DFT results

Calculations on hexagonal Ba1 Ga2 O10 Sc2 Sr3 [P-62c, #190] with DD-RSH-CAM with spin-orbit coupling yield a calculated E_g^dir − E_g (DD-RSH-CAM) of 0.06 eV.
When CdSnAs2 (I-42d) is measured, the thermal conductivity is 7.5 W/(m K) (polycrystal, 300 K). With Boltzmann equation in r2SCAN, we obtain for chalcopyrite CdSnAs2 [I-42d, #122] (temperature: 300) (remark: without scattering by electrons) a κ_l,avg at T = 300 K (r²SCAN) of 8.7 W m-1 K-1, a lattice contribution to the thermal conductivity along the least conducting axis at 300 K, calculated by solving the BTE with the r²SCAN functional of 8.72 W m-1 K-1 and a max/min LTC anisotropy at 300 K (DFT-r2SCAN + BTE) of 1.00.
Calculations on chalcopyrite InGaP2 [I-42d, #122] with r2SCAN+rVV10 yield a formation enthalpy of -0.42 eV atom⁻¹.
Calculations on K2ZnGeSe4 [I-42m] with DFT (r2SCAN) yield a magnetic moment of 0.00 Bohr magnetons per atom.
With DFT (r2SCAN), we obtain for the (11-23) surface of MgCdInAsSe2 [R3m] a surface energy σ of 0.49 J/m^2.
With r2SCAN+rVV10, we obtain for CuAu-I ordered InGaAs2 [P-4m2] an atomic volume of 25.2 A^3/atom.
Calculations on orthorhombic S5 Sc4 Si1 Y2 [Cmmm, #65] with DFT (r2SCAN) yield a formation enthalpy of -1.92 eV atom⁻¹.
Calculations on rhombohedral C4 K3 S1(0001) surface [R-3m, #166] with r2SCAN+rVV10 yield a work function φ of 2.76 eV.
Calculations on monoclinic Al4 As5 In1 [P21, #4] with r2SCAN+rVV10 yield an atomic volume of 23.6 A^3/atom.
With hybrid DFT (HSE06), we obtain for AlGe2Si2As [P3m1] a calculated E_g of 0.98 eV.
Calculations on trigonal Br6 Er1 Mg1 Rb1 [P312, #149] with r2SCAN+rVV10 yield a density ρ of 3.72 g cm⁻³ and an energy above the convex hull of competing phases of 43 meV atom⁻¹.
Calculations on ZrWRe2N6 [C2] with hybrid DFT (HSE06) yield a calculated minimum direct energy gap of 0.46 eV.
Calculations on Tb8P2Se7 [P-31m] with DFT (r2SCAN) (remark: 4f moments left out) yield a magnetic moment of 0.00 Bohr magnetons per atom.
With G0W0 with spin-orbit coupling, we obtain for trigonal Ga1 N1 O1 Zn1 [P3m1, #156] a calculated E_g of 3.08 eV.
Calculations on trigonal Cu1 P3 Si2 [P31, #144] with r2SCAN+rVV10 yield an atomic volume of 17.7 A^3/atom.
With revTPSS, we obtain for L12 Fe3Ni [Pm-3m] a formation enthalpy of 0.07 eV atom⁻¹.